Computed values

SrPbZrTiO6 (Pm, #6) by r²SCAN (remark: doubtful) -> hole mass (harmonic mean over directions) 1.721 m_e
Cr3Fe4 (C2/m) by SevenNet-0 (machine-learned potential) (remark: without LO-TO splitting) -> highest zone-center phonon frequency 234 cm⁻¹
NbZrN2 (niobium zirconium nitride) (P-6m2, #187), (11-20) surface, 4.6 Å film by PBEsol -> mean distance to the nearest neighbour 2.038 Å, distance between the film's outermost nuclei 2.977 Å, shortest distance between two atoms 1.975 Å
wurtzite AlP by LDA -> formation energy -0.63 eV per atom [observed: AlP (F-43m): formation enthalpy = -166.5 kJ/mol, or -0.8628 eV/atom (single crystal, 298 K)]
LaO (lanthanum oxide) (Fm-3m, #225), (110) surface, 9.0 Å film by PBEsol -> work function 2.55 eV
Mn3SnN (manganese tin nitride) (R-3m, #166), P dopant on a N site (PN), 1 in 6 by PBE+rVV10L -> density of states within about 0.4 eV of the Fermi level 0.678 states/eV per atom, net spin moment of the cell 0.003 μB, largest spin moment on one atom 2.671 μB
α-Al(110) surface, 8.5 Å film by PBEsol -> mean distance to the nearest neighbour 2.755 Å, distance between the film's outermost nuclei 6.823 Å, shortest distance between two atoms 2.752 Å
In3GaAl2N6 (indium gallium aluminum nitride) (P1, #1), neutral In monovacancy (VIn) (site 3 of 3), 24-atom cell by r²SCAN -> mean outward shift of the defect site's first shell of neighbours 0.122 Å, largest shift of a host atom 0.189 Å
GaTe (gallium telluride) (R3m, #160), free-standing 2D crystal, 2 layers by HSE06@PBE (remark: doubtful) -> electron affinity 3.78 eV
Ir2Se3 (iridium selenide) (Pbcn, #60), (010) surface, 12.6 Å film by LAK -> calculated smallest direct gap 0.410 eV
PbSnI4 (lead tin iodide) (R-3m, #166) by LDA -> elastic constant C13 11.08 GPa, elastic constant C33 23.38 GPa, elastic constant C44 7.61 GPa
AgCuF4 (silver copper fluoride) (P21/c, #14), (001) surface, 11.4 Å film by LDA -> ionization potential 7.45 eV
Ge3Si5 (C2/c), neutral Ge vacancy (next to 1 Ge and 3 Si), 32-atom cell, Si-rich by PBEsol (remark: doubtful: it includes the strain energy of another functional's geometry) -> formation energy 3.50 eV
GeSb(001) surface (Fm-3m, #225), 5.7 Å film by LDA -> surface energy 0.33 J/m²
Ge4SnSiN8 (R3m, #160), neutral Ge monovacancy (VGe) (4-fold site), 28-atom cell, from the pure elements by PBE -> formation energy 7.56 eV
Mo2AsP (Pmc21), (010) surface, 12.8 Å film by PET-MAD-S 1.6 (machine-learned potential) -> surface energy 2.40 J/m²
Cr2Mo2FeCoB4 (P2/m) by PBEsol -> density of states within about 0.4 eV of the Fermi level 0.808 states/eV per atom, spin polarisation near the Fermi level -5.30 %, largest spin moment on one atom 1.652 μB
WSeTe, neutral Te monovacancy (VTe) in a sheet, 36-atom cell by PBEsol (remark: doubtful) -> electron affinity 4.28 eV
SnGe3Si2N8 (R3m, #160), Al dopant on a Si site (AlSi) (6-fold site), 1 in 4 by PBEsol (remark: doubtful) -> net spin moment of the cell 0.919 μB
Hf2ZrWC4 (C2/m), (010) surface, 8.0 Å film by r²SCAN -> work function 3.36 eV
CsK3Cl2I2 (I4/mmm, #139) by r²SCAN -> volume 42.0 Å³ per atom
ordered Zr0.25Hf0.75O2 (Cmmm, #65) by r²SCAN -> lattice constant a 6.849 Å, lattice constant b 6.856 Å, lattice constant c 6.459 Å, density 8.264 g/cm³, mean distance to the nearest neighbour 2.090 Å, shortest distance between two atoms 2.087 Å
hexagonal Na3Bi (P63/mmc), (0001) surface, 14.0 Å film by r2SCAN+rVV10+SOC (remark: doubtful: it includes the strain energy of another functional's geometry) -> surface energy 0.43 J/m²
NiSi (nickel silicide) (Pmmn, #59) by PET-OMat-S (machine-learned potential) -> volume 11.6 Å³ per atom [observed: NiSi (Pnma): volume = 12.09 Å³/atom (diffraction)]
Si5C3 (Cm), (010) surface, 8.0 Å film by PBE+D3(BJ) (remark: doubtful: it includes the strain energy of another functional's geometry) -> surface energy 1.32 J/m²
InSbSe3, free-standing 2D crystal by LDA -> density of states within about 0.4 eV of the Fermi level 0.201 states/eV per atom
2H-WSSe, free-standing 2D crystal, 1 layer by LDA -> cleavage energy 0.23 J/m²
La2LiAg3 intermetallic (R-3m, #166) by PBEsol -> calculated band gap 0.00 eV
HfN (hafnium nitride) (P63/mmc, #194), (11-20) surface, 9.4 Å film by SevenNet-l3i5 (machine-learned potential) -> surface energy 1.96 J/m²
MgPb intermetallic (Pmma, #51), (001) surface, 16.0 Å film by PET-MAD-S 1.6 (machine-learned potential) (remark: doubtful) -> surface energy 0.37 J/m²
CsGaS2-mC16 by PBEsol -> elastic Debye temperature 156.4 K
SnSeS (P1, #1), free-standing 2D crystal, 1 layer by HSE06@PBE (remark: doubtful) -> electron affinity 5.06 eV